Calculations on PbMgSSe (P4/mmm) with r²SCAN yield a density ρ of 5.886 g/cm3, a mean nearest-neighbour distance of 2.870 angstrom, a unit-cell edge length a of 4.059 angstrom, a lattice constant c of 5.865 angstrom and an average Mg-site bond length (6 nearest neighbors) of 2.891 angstrom.
Calculations on W3MoO8 (Imm2) with rev-vdW-DF2 yield a density ρ of 9.266 g/cm3, a mean nearest-neighbour distance of 2.043 angstrom, a unit-cell edge length a of 2.829 angstrom, a cell length b of 20.05 angstrom, a lattice constant c of 4.900 angstrom and an average O-site bond length (3 nearest neighbors) of 2.048 angstrom.
Calculations on rock-salt SnSe (Fm-3m) with PBE yield a density ρ of 5.892 g/cm3, a mean nearest-neighbour distance of 3.031 angstrom, a unit-cell edge length a of 6.063 angstrom and an average Sn-site bond length (6 nearest neighbors) of 3.031 angstrom. In the lab, it shows a = 6.02 Å (diffraction). In the lab, SnSe (orthorhombic distorted rock salt, Pnma) shows a density of 6.18 g/cm³ (300 K).
With r²SCAN, we obtain for VO2 (Fd-3m) a density ρ of 4.082 g/cm3, a mean nearest-neighbour distance of 1.930 angstrom, a unit-cell edge length a of 8.142 angstrom and an average V-site bond length (6 nearest neighbors) of 1.930 angstrom. As measured, VO2 (monoclinic, P21/c) has a density of 4.65 g/cm³ (X-ray density).
Calculations on SrAl2TiO6 (P4/mmm) with PBEsol yield a density ρ of 4.832 g/cm3, a mean nearest-neighbour distance of 1.961 angstrom, a unit-cell edge length a of 3.662 angstrom, a lattice constant c of 7.314 angstrom and an average Ti-site bond length (12 nearest neighbors) of 2.472 angstrom.
Calculations on vacancy-ordered double perovskite Cs2TeCl6 (Fm-3m) (under biaxial strain of +1% in the (001) plane) with r²SCAN yield a density ρ of 3.369 g/cm3, a mean nearest-neighbour distance of 2.821 angstrom, a shortest Cs–neighbor distance in the first coordination shell of 3.742 angstrom, a longest center-to-vertex distance in the Cs coordination polyhedron of 3.777 angstrom and a strain perpendicular to the (001) plane of -0.905 %. Experimentally, unstrained Cs2TeCl6 (K2PtCl6 type, Fm-3m) has a density of 3.49 g/cm³ (298 K, pycnometry in toluene).
With PBE+D3(BJ), we obtain for Sb2Se3 (Pnma) a density ρ of 6.056 g/cm3, a mean nearest-neighbour distance of 2.692 angstrom, a unit-cell edge length a of 11.68 angstrom, a cell length b of 3.989 angstrom, a lattice constant c of 11.31 angstrom and a d_avg (Se site to first-shell neighbours) of 2.882 angstrom. When it is measured, the density is 5.81 g/cm³ (300 K) and a = 11.775, b = 3.975, c = 11.626 Å (orthorhombic, 300 K, Pnma setting, powder XRD, on the paper's own axes).
Calculations on LaLiOS (P4/nmm) with PBEsol yield a density ρ of 4.727 g/cm3, a mean nearest-neighbour distance of 2.389 angstrom, a unit-cell edge length a of 3.974 angstrom, a lattice constant c of 8.628 angstrom and an average La-site bond length (4 nearest neighbors) of 2.343 angstrom.
With r²SCAN, we obtain for theta-Ni2Si (P63/mmc) a density ρ of 7.552 g/cm3, a mean nearest-neighbour distance of 2.311 angstrom, a unit-cell edge length a of 3.873 angstrom, a lattice constant c of 4.925 angstrom and an average Si-site bond length (11 nearest neighbors) of 2.450 angstrom. When Ni2Si (P63/mmc) is measured, the density is 7.91 g/cm³ (θ, hexagonal, high-temperature) and a = 3.805, c = 4.89 Å (Ni2In type, high-temperature θ form).
Calculations on 4H-GeC (P6_3mc) with PBEsol yield a density ρ of 5.920 g/cm3, a mean nearest-neighbour distance of 1.974 angstrom, a unit-cell edge length a of 3.222 angstrom, a lattice constant c of 10.56 angstrom and an average Ge-site bond length (4 nearest neighbors) of 1.976 angstrom.
Calculations on B2 HfCo (Pm-3m) with PBE yield a density ρ of 12.52 g/cm3, a mean nearest-neighbour distance of 2.735 angstrom, a unit-cell edge length a of 3.158 angstrom and an average Hf-site bond length (8 nearest neighbors) of 2.735 angstrom. When it is measured, a = 3.164 Å (CsCl type).
With PBE, we obtain for DyMnSi (Pnma) a density ρ of 7.677 g/cm3, a mean nearest-neighbour distance of 2.573 angstrom, a unit-cell edge length a of 7.051 angstrom, a cell length b of 4.196 angstrom, a lattice constant c of 7.180 angstrom and an average Mn-site bond length (4 nearest neighbors) of 2.497 angstrom.
With PBE+D3(BJ), we obtain for AlB3N3Sb (Pmm2) a density ρ of 2.564 g/cm3, a mean nearest-neighbour distance of 1.551 angstrom, a unit-cell edge length a of 2.627 angstrom, a cell length b of 6.713 angstrom, a lattice constant c of 8.195 angstrom and a d_avg (Sb site to first-shell neighbours) of 2.337 angstrom.
Calculations on GaAlO3 (R32) (R32 chemical order, 88% hetero-pairs) with PBEsol yield a density ρ of 5.252 g/cm3, a mean nearest-neighbour distance of 1.888 angstrom, a unit-cell edge length a of 4.893 angstrom and a lattice constant c of 26.48 angstrom.
With PBEsol, we obtain for WCr3Al2C2 (P3m1) a density ρ of 7.573 g/cm3, a mean nearest-neighbour distance of 2.145 angstrom, a unit-cell edge length a of 2.868 angstrom, a lattice constant c of 12.86 angstrom and an average W-site bond length (3 nearest neighbors) of 2.104 angstrom.
With PBE, we obtain for PbMnO2 (R-3m) a density ρ of 8.675 g/cm3, a mean nearest-neighbour distance of 2.282 angstrom, a unit-cell edge length a of 3.141 angstrom, a lattice constant c of 19.77 angstrom and an average Pb-site bond length (6 nearest neighbors) of 2.934 angstrom.
Calculations on MgO (F-43m) with PBE yield a density ρ of 2.728 g/cm3, a mean nearest-neighbour distance of 1.997 angstrom, a unit-cell edge length a of 4.613 angstrom and an average Mg-site bond length (4 nearest neighbors) of 1.997 angstrom. As measured, MgO (periclase, Fm-3m) has a density of 3.6 g/cm³ (298 K).
Calculations on IrPdGeSi (Pm) with LDA yield a density ρ of 11.31 g/cm3, a mean nearest-neighbour distance of 2.420 angstrom, a unit-cell edge length a of 5.471 angstrom, a cell length b of 3.525 angstrom, a lattice constant c of 6.083 angstrom and a β angle of the conventional unit cell of 90.10 °.
Calculations on Pb2HgH6 (I4/mmm) with r²SCAN yield a density ρ of 9.127 g/cm3, a mean nearest-neighbour distance of 2.106 angstrom, a unit-cell edge length a of 4.292 angstrom, a lattice constant c of 12.27 angstrom and an average Pb-site bond length (4 nearest neighbors) of 2.335 angstrom.
With PBE, we obtain for cubic PbHfO3 (remark: doubtful) a density ρ of 9.941 g/cm3, a mean nearest-neighbour distance of 2.257 angstrom and an average Hf-site bond length (6 nearest neighbors) of 2.084 angstrom.
With PBEsol, we obtain for Cu (+0.8% strain applied along the [110] axis) a density ρ of 9.314 g/cm3, a mean nearest-neighbour distance of 2.517 angstrom, a shortest Cu–neighbor distance in the first coordination shell of 2.517 angstrom, a longest center-to-vertex distance in the Cu coordination polyhedron of 2.539 angstrom and a strain averaged over the two transverse directions of -0.272 %. Experimentally, unstrained Cu (Fm-3m) has a density of 8.92 g/cm³ (annealed).
Calculations on Si3P4 (I-43d) with PBE yield a density ρ of 2.620 g/cm3, a mean nearest-neighbour distance of 2.277 angstrom, a unit-cell edge length a of 8.080 angstrom and an average P-site bond length (3 nearest neighbors) of 2.277 angstrom.
Calculations on In (Im-3m) (initial symmetry I4/mmm) with PBE yield a density ρ of 6.938 g/cm3, a mean nearest-neighbour distance of 3.293 angstrom, a unit-cell edge length a of 3.802 angstrom and a d_min(In–any atom) of 3.293 angstrom. When In (distorted fcc, I4/mmm) is measured, the density is 7.3 g/cm³.
Calculations on LuGaAl2O6 (R3) with PBE yield a density ρ of 6.377 g/cm3, a mean nearest-neighbour distance of 1.944 angstrom, a unit-cell edge length a of 5.126 angstrom, a lattice constant c of 13.55 angstrom and an average Lu-site bond length (6 nearest neighbors) of 2.242 angstrom.